At the DFT-PBE level, YScO3 (R-3c) (on the lattice of YLuO3) shows a calculated minimum direct band gap of 3.519 eV. According to GW (G₀W₀@PBE), GeSi3O8 (Immm) (+1.5% biaxial strain in the (001) plane) has a calculated minimum direct band gap of 6.135 eV. Experiment gives Al0.75Ga0.25N (alloy, wurtzite, P63mc) a band gap of 5.25 eV (film, 300 K, deep-UV photoluminescence). According to PBE0@PBE, GaAl3N4 (P3m1, No. 156) (under biaxial strain of +1.5% in the (0001) plane) has a calculated minimum direct band gap of 5.207 eV. According to PBE+D4, a free-standing 2D crystal of InGaSSe has a calculated minimum direct band gap of 1.508 eV. According to optB88-vdW, delafossite CuRhO2 (R-3m, No. 166) (+1.6% strain applied along the [1-100] axis) has a calculated minimum direct band gap of 1.125 eV. Experimentally, unstrained CsSnCl1.5Br1.5 (alloy, Pm-3m) has a band gap of 2.26 eV (diffuse reflectance). At the GLLB-SC level, Cs2Sn2Cl3Br3 (P4mm, No. 99) (+1.6% strain applied along the [100] axis) shows a calculated minimum direct band gap of 1.423 eV. At the GW (G₀W₀@PBEsol) level, Na2HgO2 (I4/mmm, No. 139) (applied [100]–[001] shear of +3.6%) shows a calculated minimum direct band gap of 3.623 eV. Experimentally, GaAs (F-43m) has a band gap of 1.5 eV (0 K). At the GW (G₀W₀@PBEsol) level, wurtzite gallium(III) arsenide shows a calculated minimum direct band gap of 1.246 eV. At the HSE06@PBE level, GeSi3 (P3m1, No. 156) (under biaxial strain of +1.5% in the (0001) plane) shows a calculated minimum direct band gap of 0.937 eV. At the HSE06@PBE level, NaLiAs2F12 (R-3m, No. 166) shows a calculated minimum direct band gap of 7.257 eV. Experiment gives LiI (P63mc) an optical gap of 6.12 eV (film, exciton spectrum). At the GW (G₀W₀@PBE) level, LiI (P63mc) shows a calculated minimum direct band gap of 6.571 eV. According to r²SCAN+rVV10, Y2ScInN4 (C2/m, No. 12) has a calculated minimum direct band gap of 1.820 eV.